PET-OMat-S (machine-learned potential) run on K2Te3 [Pnma], +2.25% biaxial strain in the (001) plane finished: volume = 40 Å³ per atom; vs experiment: unstrained K2Te3 (Pnma): volume 38.32 Å³/atom (diffraction)